{"compound": "Cr3Fe", "space_group": "No. 223", "method": "DFT-LDA", "remark": "doubtful", "volume [Å^3/atom]": 10.6}
{"compound": "SrCaSnGeSe4", "space_group": "No. 1", "method": "r2SCAN+rVV10", "volume [Å^3/atom]": 27.6}
{"compound": "Mg4Sb2N", "space_group": "No. 139", "method": "r²SCAN", "volume [Å^3/atom]": 19.3}
{"compound": "ZrTeSe4", "space_group": "No. 12", "method": "DFT-LDA", "volume [Å^3/atom]": 25.5}
{"compound": "VTi2Si3C6", "space_group": "No. 156", "system": "-1% strain applied along the [11-20] axis", "method": "MACE-MPA-0 (machine-learned potential)", "volume [Å^3/atom]": 11.5}
{"compound": "RhCo2Pt2Al5", "space_group": "No. 123", "method": "GGA-PBEsol", "volume [Å^3/atom]": 12.9}
{"compound": "Sr2RuS4", "space_group": "No. 139", "system": "external pressure of 4 GPa", "method": "WC", "volume [Å^3/atom]": 21.4}
{"compound": "KScNb2O6", "space_group": "No. 121", "method": "vdW-DF-C09", "volume [Å^3/atom]": 12.0}
{"compound": "C20H16Br2", "space_group": "No. 2", "system": "biaxially strained by +0.75% in the (001) plane", "lab value": "unstrained C20H16Br2 (P-1): volume 10.60 Å³/atom (133 K, diffraction)", "method": "HSE06+D3", "volume [Å^3/atom]": 10.8}
{"compound": "Sc2Cr2CSi2", "space_group": "No. 12", "system": "external pressure of 12 GPa", "method": "GGA-PBEsol", "volume [Å^3/atom]": 13.0}
{"compound": "Sc5SeS4", "space_group": "No. 71", "system": "-1.5% strain applied along the [100] axis", "method": "r2SCAN+D3(BJ)", "volume [Å^3/atom]": 17.8}
{"compound": "Ti3Pd5", "space_group": "No. 123", "system": "external pressure of 15 GPa", "method": "HSE", "volume [Å^3/atom]": 14.2}
{"compound": "PtRuNiSi3", "space_group": "No. 6", "method": "SevenNet-0 (machine-learned potential)", "remark": "doubtful: it relaxed to a cell whose proportions differ from the given one's by over 8%", "volume [Å^3/atom]": 13.3}
{"compound": "PtNi3Ge4", "space_group": "No. 6", "system": "+3% strain applied along the [010] axis", "method": "GGA-PBEsol", "volume [Å^3/atom]": 14.0}
{"compound": "NiAuSn8", "space_group": "No. 21", "system": "biaxially strained by -3% in the (001) plane", "method": "PET-OMat-S (machine-learned potential)", "volume [Å^3/atom]": 24.1}
{"compound": "Ca3SeO6", "space_group": "R-3", "method": "MACE-MPA-0 (machine-learned potential)", "volume [Å^3/atom]": 12.7}
{"compound": "LaPtPdIn2", "space_group": "No. 129", "method": "GGA-PBEsol", "volume [Å^3/atom]": 22.0}
{"compound": "Cd3MnS3Se", "space_group": "No. 38", "system": "biaxially strained by -1% in the (001) plane", "method": "GGA-PBEsol", "volume [Å^3/atom]": 24.4}
{"compound": "ScGaN2", "space_group": "No. 156", "method": "PET-MAD-S 1.6 (machine-learned potential)", "volume [Å^3/atom]": 12.9}
{"compound": "Ir4In3Pb3", "space_group": "P2/m", "method": "PET-MAD-S 1.6 (machine-learned potential)", "volume [Å^3/atom]": 20.6}
{"compound": "wurtzite ZnTe", "space_group": "No. 186", "lab value": "volume 27.59 Å³/atom (diffraction)", "method": "HSE", "volume [Å^3/atom]": 29.0}
{"compound": "Y5ScSb6", "space_group": "No. 12", "system": "biaxially strained by +1.5% in the (001) plane", "method": "r²SCAN", "volume [Å^3/atom]": 29.7}
{"compound": "PbBeZn2Se4", "space_group": "No. 156", "method": "HSE", "volume [Å^3/atom]": 24.6}
{"compound": "Pb5Ge2Sn3", "space_group": "Imm2", "method": "GGA-PBEsol", "volume [Å^3/atom]": 35.4}
{"compound": "V6NiP", "space_group": "No. 200", "method": "GGA-PBEsol", "volume [Å^3/atom]": 12.2}
{"compound": "MgLiCuSnSTe3", "space_group": "No. 1", "method": "GGA-PBEsol", "volume [Å^3/atom]": 27.8}
{"compound": "AuGa2PSe2", "space_group": "No. 119", "method": "PET-OMAD-S (machine-learned potential)", "volume [Å^3/atom]": 22.8}
{"compound": "YAg2Pb2", "space_group": "No. 139", "method": "GGA-PBEsol", "volume [Å^3/atom]": 24.4}
{"compound": "Sr2SnGeP4", "space_group": "I-4", "method": "HSE", "volume [Å^3/atom]": 26.0}
{"compound": "Ba2PdAu3Ga4", "space_group": "No. 115", "method": "GGA-PBEsol", "volume [Å^3/atom]": 21.7}
{"compound": "Na4C4P3N", "space_group": "No. 38", "method": "HSE", "volume [Å^3/atom]": 22.2}
{"compound": "CdZnS2", "space_group": "No. 156", "method": "GGA-PBEsol", "volume [Å^3/atom]": 21.9}